Simulation summary

PBEsol gives Co₄GeSi₃ in #146 (-1.2% biaxial strain in the (10-10) plane) a lattice constant c of 7.639 Å, a density of 7.535 g/cm³, a mean distance to the nearest neighbour of 2.305 Å, a shortest distance from Si to its first shell of neighbours of 2.293 Å, a longest distance from Si to its first shell of neighbours of 2.773 Å and a strain normal to the (10-10) plane of 0.986 %.

PBE predicts that Ge₂N₂O in #36 has a hole mass (harmonic mean over directions) of 1.538 m_e.

HSE06 gives BST 50/50 (BaSrTi₂O₆) in #123 a calculated band gap of 3.21 eV. In the lab, Ba0.5Sr0.5TiO3 (alloy, Pm-3m) shows an optical gap of 3.96 eV (film).

rSCAN predicts that strontium zirconium trioxide (SrZrO₃) in #62 (-1% uniaxial strain along [010]) has a calculated smallest direct gap of 4.283 eV.

PBEsol gives AlGaO₃ in #148 an energy of formation of -2.51 eV per atom.

PET-MAD-S 1.6 (machine-learned potential) gives Ru4Ge3Si in R3 (+2% biaxial strain in the (11-20) plane) a volume of 14.4 Å³ per atom.

PBE gives VNbTa₂O₁₀ in #6 a hole mass (harmonic mean over directions) of 1.921 m_e.

PBE gives In₄P₃As in #8 a density of 4.783 g/cm³, a mean distance to the nearest neighbour of 2.590 Å, a lattice constant a of 14.11 Å, a lattice constant b of 4.255 Å, a lattice constant c of 7.366 Å and a β of the conventional cell of 100.1 °.

r2SCAN gives FeAgCs₂F₆ in #164 a net moment of 0.17 μB per atom.

r2SCAN gives PbGe₂Te₃ in #71 a volume of 29.4 Å³ per atom.

r2SCAN gives Al₂YLaO₆ in #155 an energy of formation of -3.60 eV per atom.

B3LYP gives FeSi-type OsSi in P213 a calculated band gap of 1.54 eV. Experiment gives OsSi (P213) a band gap of 0.34 eV (cubic FeSi type, 300 K).

PBEsol predicts that GST225 (Ge₂Sb₂Te₅) in #8 has a volume of 29.9 Å³ per atom.

PET-OMAD-S (machine-learned potential) predicts that PtNiSi2 in Pmc21 (at 10 GPa) has a volume of 12.7 Å³ per atom.

PBEsol predicts that NbTaSc₂O₈ in #3 (+2.4% uniaxial strain along [100]) has a longest distance from Ta to its first shell of neighbours of 2.132 Å and a mean transverse strain of -0.978 %.

PBEsol predicts that alpha-germanium(II) telluride in #160 (remark: without LO-TO splitting) has a top optical phonon of 124 cm⁻¹. Measurements on GeTe (R3m) find a highest zone-centre phonon of 122 cm⁻¹ (rhombohedral, A1 mode, Raman).

MACE-MPA-0 (machine-learned potential) predicts that W₄TaC₅ in #187 has a shear modulus (Hill average) of 216.3 GPa, a Young's modulus (Hill average) of 560.4 GPa, an elastic constant C11 of 763.6 GPa, an elastic constant C12 of 293.4 GPa, an elastic constant C13 of 290.2 GPa and an elastic constant C33 of 834.0 GPa.

PBEsol gives Sn₂Cu₃Ni₃ in #160 a density of states within about 0.2 eV of the Fermi level of 0.455 states/eV per atom.

PET-OMat-S (machine-learned potential) predicts that CsTlF3 in Fm-3m has a volume of 23.1 Å³ per atom.

LDA gives a two-dimensional (2D) nanosheet of WMoTe₄ (-1.5% biaxial strain in its plane) a mean distance to the nearest neighbour of 2.688 Å, a height between the outermost atoms of 3.650 Å, a shortest distance from W to its first shell of neighbours of 2.691 Å and a longest distance from W to its first shell of neighbours of 2.693 Å.

PBE0 gives ScGaN2 in P3m1 a calculated smallest direct gap of 4.114 eV.

PBE gives a two-dimensional (2D) nanosheet of tungsten(IV) selenide (WSe₂) a lattice constant a of 3.304 Å, a lattice constant b of 5.949 Å, a mean distance to the nearest neighbour of 2.558 Å, a height between the outermost atoms of 3.781 Å, a shortest distance from W to its first shell of neighbours of 2.528 Å and a longest distance from W to its first shell of neighbours of 2.801 Å.

LDA+U gives TiHfSr₃O₇ in #107 (-2.4% biaxial strain in the (001) plane) a calculated band gap of 2.25 eV.

PBEsol gives Al₂InAs₃ in #156 a calculated smallest direct gap of 0.793 eV.

rev-vdW-DF2 predicts that graphite (carbon) in #194 (-2.4% biaxial strain in the (0001) plane, other dimensions held) has a calculated band gap of 0.00 eV. Measurements on unstrained C (graphite, P63/mmc) find a band gap of 0.0 eV (0 K).

MS2 gives Pt4Pd2GeSi2 in Immm (-1.5% uniaxial strain along [010]) a density of states within about 0.2 eV of the Fermi level of 0.272 states/eV per atom.

optB88-vdW gives WMoN2 in Cc (+1.5% biaxial strain in the (010) plane) a calculated band gap of 0.00 eV.

PBE gives Au₅Sr in #191 an energy of formation of -0.46 eV per atom.

optB88-vdW gives a two-dimensional (2D) nanosheet of GeSb₂SeTe₃ (+1% biaxial strain in its plane) (remark: doubtful) an ionization potential of 4.87 eV.

SevenNet-l3i5 (machine-learned potential) predicts that NiPtAl3 in P3m1 (remark: without LO-TO splitting) has a top optical phonon of 357 cm⁻¹.

PBEsol predicts that iron palladium (FePd) in #194 (+1.8% shear strain between [1-100] and [0001]) has a net moment of 1.57 μB per atom. As measured, unstrained Fe0.5Pd0.5 (alloy, Fm-3m) has a saturation moment per atom of 1.604 μB.

HSE06+SOC gives cubic hafnium(IV) oxide in #225 a calculated smallest direct gap of 5.480 eV. Experiment gives HfO2 (phase not stated) a smallest direct gap of 5.9 eV.